formula & space group & experiment & method & remark & result \\
\hline
CuMgV$_2$O$_7$ & No. 9 & - & r²SCAN & - & max. atomic moment 0.67 μ_B; saturation magnetic polarisation J$_{s}$ 0.00 T; magnetic energy difference ΔE = E$_{other}$ − E$_{FM}$ (lowest-energy other order) -6 meV per magnetic atom \\
Ti$_{15}$MnSr$_{4}$Ba$_{12}$O$_{48}$ & Cm, no. 8 & - & r2SCANh & the magnetic order is undecided & max. atomic moment 2.48 μ_B; saturation magnetic polarisation J$_{s}$ 0.03 T \\
Cu$_{63}$Cr & Fm$\bar{3}$m, no. 225 & - & revTPSS & the magnetic order is undecided & max. atomic moment 3.01 μ_B; saturation magnetic polarisation J$_{s}$ 0.07 T; magnitude of the spin polarization at the Fermi level 6 % \\
V$_{5}$Sb$_{4}$ & I4/m, no. 87 & - & r²SCAN & - & max. atomic moment 1.86 μ_B; saturation magnetic polarisation J$_{s}$ 0.36 T; magnitude of the spin polarization at the Fermi level 17 % \\
Ga$_{8}$FeSc$_{2}$ & P4/mmm, no. 123 & - & r²SCAN & - & max. atomic moment 1.88 μ_B; saturation magnetic polarisation J$_{s}$ 0.00 T; magnitude of the spin polarization at the Fermi level 0.00 %; magnetic energy difference ΔE = E$_{other}$ − E$_{FM}$ (lowest-energy other order) -828 meV per magnetic atom \\
Cu4FeGe2S7 & C2 & - & r²SCAN & - & max. atomic moment 3.20 μ_B; saturation magnetic polarisation J$_{s}$ 0.00 T; magnetic energy difference ΔE = E$_{other}$ − E$_{FM}$ (lowest-energy other order) -6 meV per magnetic atom \\
CdIr2O6 & P-31m & - & r²SCAN & the magnetic order is undecided & max. atomic moment 0.69 μ_B; saturation magnetic polarisation J$_{s}$ 0.00 T \\
Co2Pt3 & R-3m & - & r²SCAN & - & max. atomic moment 2.14 μ_B; saturation magnetic polarisation J$_{s}$ 0.00 T; magnitude of the spin polarization at the Fermi level 0.00 %; magnetic energy difference ΔE = E$_{other}$ − E$_{FM}$ (lowest-energy other order) -8 meV per magnetic atom \\
GaFe$_{3}$Si$_{2}$ & P6/mmm, no. 191 & - & r²SCAN & - & max. atomic moment 2.02 μ_B; saturation magnetic polarisation J$_{s}$ 0.00 T; magnitude of the spin polarization at the Fermi level 0.00 %; magnetic energy difference ΔE = E$_{other}$ − E$_{FM}$ (lowest-energy other order) -45 meV per magnetic atom \\
Sn$_{3}$La$_{5}$Ca & P6$_{3}$/mcm, no. 193 & - & r²SCAN & - & max. atomic moment 0.62 μ_B; saturation magnetic polarisation J$_{s}$ 0.14 T; magnitude of the spin polarization at the Fermi level 24 %; magnetic energy difference ΔE = E$_{other}$ − E$_{FM}$ (lowest-energy other order) 15 meV per magnetic atom \\
Bi$_{2}$La$_{5}$Sb$_{2}$ & Cmce, no. 64 & - & r2SCAN+rVV10 & the magnetic order is undecided & max. atomic moment 0.27 μ_B; saturation magnetic polarisation J$_{s}$ 0.08 T; magnitude of the spin polarization at the Fermi level 2 %; magnetic energy difference ΔE = E$_{other}$ − E$_{FM}$ (lowest-energy other order) 1 meV per magnetic atom \\
MnFeCo2 & Fm-3m & - & r²SCAN & - & max. atomic moment 3.15 μ_B; saturation magnetic polarisation J$_{s}$ 2.31 T; magnitude of the spin polarization at the Fermi level 21 %; magnetic energy difference ΔE = E$_{other}$ − E$_{FM}$ (lowest-energy other order) 260 meV per magnetic atom \\
CoFeCe & Imma, no. 74 & - & r²SCAN & - & max. atomic moment 2.61 μ_B; saturation magnetic polarisation J$_{s}$ 0.52 T; magnitude of the spin polarization at the Fermi level 56 % \\
Re$_{3}$U$_{2}$Si$_{5}$ & P4/mnc, no. 128 & - & r²SCAN & - & max. atomic moment 2.03 μ_B; saturation magnetic polarisation J$_{s}$ 0.00 T; magnitude of the spin polarization at the Fermi level 0.00 %; magnetic energy difference ΔE = E$_{other}$ − E$_{FM}$ (lowest-energy other order) -10 meV per magnetic atom \\
CoRh2O4 & Fd-3m & ordered moment 3.11 μB (cubic spinel, for Co, 4 K, neutron powder diffraction) & HSE06 & - & max. atomic moment 2.52 μ_B; saturation magnetic polarisation J$_{s}$ 0.00 T; magnetic energy difference ΔE = E$_{other}$ − E$_{FM}$ (lowest-energy other order) -4 meV per magnetic atom \\
GaCoFe$_{3}$ & Cm, no. 8 & - & r²SCAN & - & max. atomic moment 2.92 μ_B; saturation magnetic polarisation J$_{s}$ 1.86 T; magnitude of the spin polarization at the Fermi level 26 %; magnetic energy difference ΔE = E$_{other}$ − E$_{FM}$ (lowest-energy other order) 57 meV per magnetic atom \\
TiMn$_{3}$Ba$_{4}$O$_{12}$ & R$\bar{3}$m, no. 166 & - & r²SCAN & - & max. atomic moment 2.45 μ_B; saturation magnetic polarisation J$_{s}$ 0.00 T; magnetic energy difference ΔE = E$_{other}$ − E$_{FM}$ (lowest-energy other order) -52 meV per magnetic atom \\
U$_{4}$Rb$_{3}$O$_{12}$ & Im$\bar{3}$m, no. 229 & - & r²SCAN & the magnetic order is undecided & max. atomic moment 0.71 μ_B; saturation magnetic polarisation J$_{s}$ 0.00 T; magnitude of the spin polarization at the Fermi level 0.00 %; magnetic energy difference ΔE = E$_{other}$ − E$_{FM}$ (lowest-energy other order) -9 meV per magnetic atom \\
Pb23CrSn8Te32 & Cm & - & r2SCAN+rVV10 & - & max. atomic moment 3.91 μ_B; saturation magnetic polarisation J$_{s}$ 0.02 T; magnitude of the spin polarization at the Fermi level 95 %; magnetic energy difference ΔE = E$_{other}$ − E$_{FM}$ (lowest-energy other order) 21 meV per magnetic atom \\
iron triantimonide skutterudite & - & - & r²SCAN & - & max. atomic moment 1.70 μ_B; saturation magnetic polarisation J$_{s}$ 0.00 T; magnitude of the spin polarization at the Fermi level 0.00 %; magnetic energy difference ΔE = E$_{other}$ − E$_{FM}$ (lowest-energy other order) -42 meV per magnetic atom \\
CrSc$_{32}$Sb$_{31}$ & Im$\bar{3}$m, no. 229 & - & r²SCAN & - & max. atomic moment 4.10 μ_B; saturation magnetic polarisation J$_{s}$ 0.11 T; magnitude of the spin polarization at the Fermi level 49 % \\
MnHg$_{17}$Mg$_{18}$S$_{36}$ & C2, no. 5 & - & r2SCANh & the magnetic order is undecided & max. atomic moment 4.32 μ_B; saturation magnetic polarisation J$_{s}$ 0.03 T \\
Fe$_{2}$Mo$_{3}$O$_{12}$ (ferric molybdate) & Pbcn, no. 60 & Fe2Mo3O12 (monoclinic, P21/c): ordered moment 4.34 μB (for Fe, 2 K, average over the Fe sites, powder neutron diffraction) & r2SCAN+U & - & max. atomic moment 4.03 μ_B; saturation magnetic polarisation J$_{s}$ 0.00 T; magnetic energy difference ΔE = E$_{other}$ − E$_{FM}$ (lowest-energy other order) -7 meV per magnetic atom \\
TiF (titanium monofluoride) & Fm$\bar{3}$m, no. 225 & - & r²SCAN & - & max. atomic moment 1.61 μ_B; saturation magnetic polarisation J$_{s}$ 0.00 T; magnitude of the spin polarization at the Fermi level 0.00 %; magnetic energy difference ΔE = E$_{other}$ − E$_{FM}$ (lowest-energy other order) -221.5 meV per magnetic atom \\
IrCsO$_{4}$ & I4$_{1}$/a, no. 88 & - & r²SCAN & - & max. atomic moment 0.56 μ_B; saturation magnetic polarisation J$_{s}$ 0.00 T; magnetic energy difference ΔE = E$_{other}$ − E$_{FM}$ (lowest-energy other order) -2 meV per magnetic atom \\
MnSn2I6 & P-31m & - & r2SCAN+U+rVV10 & - & max. atomic moment 4.64 μ_B; saturation magnetic polarisation J$_{s}$ 0.00 T; magnetic energy difference ΔE = E$_{other}$ − E$_{FM}$ (lowest-energy other order) -1 meV per magnetic atom \\
CoSc$_{6}$Sb$_{2}$ & P$\bar{6}$2m, no. 189 & - & r2SCAN+rVV10 & - & max. atomic moment 1.06 μ_B; saturation magnetic polarisation J$_{s}$ 0.20 T; magnitude of the spin polarization at the Fermi level 39 %; magnetic energy difference ΔE = E$_{other}$ − E$_{FM}$ (lowest-energy other order) 64 meV per magnetic atom \\
V$_{8}$InCa$_{7}$O$_{16}$ & C2, no. 5 & - & HSE06 & - & max. atomic moment 2.22 μ_B; saturation magnetic polarisation J$_{s}$ 0.00 T; magnetic energy difference ΔE = E$_{other}$ − E$_{FM}$ (lowest-energy other order) -124 meV per magnetic atom \\
TlGd$_{2}$ & P6$_{3}$/mmc, no. 194 & - & r²SCAN & - & max. atomic moment 7.66 μ_B; saturation magnetic polarisation J$_{s}$ 0.00 T; magnitude of the spin polarization at the Fermi level 0.00 %; magnetic energy difference ΔE = E$_{other}$ − E$_{FM}$ (lowest-energy other order) -5 meV per magnetic atom \\
AlCo$_{2}$Si & Fm$\bar{3}$m, no. 225 & - & r²SCAN & - & max. atomic moment 0.74 μ_B; saturation magnetic polarisation J$_{s}$ 0.33 T; magnitude of the spin polarization at the Fermi level 56 %; magnetic energy difference ΔE = E$_{other}$ − E$_{FM}$ (lowest-energy other order) 59 meV per magnetic atom \\
V$_{2}$Zr & P6$_{3}$/mmc, no. 194 & - & r²SCAN & - & max. atomic moment 1.41 μ_B; saturation magnetic polarisation J$_{s}$ 0.23 T; magnitude of the spin polarization at the Fermi level 15 % \\
Pt3Ag2 & R-3m & - & r²SCAN & the magnetic order is undecided & max. atomic moment 0.24 μ_B; saturation magnetic polarisation J$_{s}$ 0.00 T; magnitude of the spin polarization at the Fermi level 0.00 %; magnetic energy difference ΔE = E$_{other}$ − E$_{FM}$ (lowest-energy other order) -2 meV per magnetic atom \\